Calculated properties

[r²SCAN] orthorhombic BaSrTiNbO6 [Pmmm]: average volume per atom = 12.9 Å³/atom
[r²SCAN] Ru2ZnGe [P4/mmm]: average volume per atom = 13.5 Å³/atom
[PET-MAD-S 1.6+D3(BJ) (machine-learned potential)] cubic lithium iodide (LiI) [Fm-3m]: average volume per atom = 25.9 Å³/atom; vs lab value: volume = 27.00 Å³/atom (diffraction)
[PET-OMat-S (machine-learned potential)] B2 FeCo: average volume per atom = 11.5 Å³/atom; vs lab value: volume = 11.66 Å³/atom (diffraction)
[PBEsol] monoclinic Pd3NiGe2Si2 [Pm]: average volume per atom = 14.6 Å³/atom
[PBEsol] CdHgZn2P2BrCl [Cm]: average volume per atom = 25.1 Å³/atom
[PBEsol] trigonal intermetallic PdNiIn3 [P3m1]: average volume per atom = 18.5 Å³/atom
[Tersoff (force field)] alpha-quartz SiO2: average volume per atom = 13.7 Å³/atom; vs lab value: volume = 12.55 Å³/atom (diffraction)
[r²SCAN] monoclinic lutetium scandium tantalum oxide (LuScTa2O8) [Cm]: average volume per atom = 14.3 Å³/atom
[r²SCAN] triclinic intermetallic La9Pd5Pt [P1]: average volume per atom = 28.1 Å³/atom
[SevenNet-0 (machine-learned potential)] orthorhombic tantalum oxide (Ta2O5) [Pmmn]: average volume per atom = 14.2 Å³/atom; vs lab value: Ta2O5 (Pmmm): volume = 12.73 Å³/atom (diffraction)
[PBEsol] hexagonal cesium copper oxide (Cs3CuO) [P63/mmc]: average volume per atom = 37.3 Å³/atom
[PBEsol] monoclinic Y2ScInAl8N12 [Cm]: average volume per atom = 12.0 Å³/atom
[PBEsol] rhombohedral intermetallic W2Mo5 [R-3m]: average volume per atom = 15.4 Å³/atom
[PBEsol] rhombohedral PbSiGe2 [R3m]: average volume per atom = 26.0 Å³/atom
[PET-OMat-S+D3(BJ) (machine-learned potential)] monoclinic WSSe [Cm]: average volume per atom = 18.8 Å³/atom
[PBEsol] monoclinic intermetallic Au5Ag [C2/m]: average volume per atom = 16.9 Å³/atom
[PET-OMat-S (machine-learned potential)] Mg3AlSi8 [R-3m]: average volume per atom = 19.1 Å³/atom
[PET-OMAD-S (machine-learned potential)] orthorhombic CdHgZn2P2Br2 [Pmm2]: average volume per atom = 25.8 Å³/atom
[LDA] rhombohedral AlIn3Sb3N [R3m]: average volume per atom = 26.4 Å³/atom
[PBE] CoNi2Si6 [Immm]: average volume per atom = 13.1 Å³/atom
[r²SCAN] WC-type ZrS: average volume per atom = 17.9 Å³/atom; vs lab value: ZrS (P4/nmm): volume = 19.88 Å³/atom (diffraction)
[PET-MAD-S 1.6 (machine-learned potential)] tetragonal intermetallic CdCu2 [I4/mmm]: average volume per atom = 14.3 Å³/atom
[PBEsol] tetragonal In2PAs [P-4m2]: average volume per atom = 26.8 Å³/atom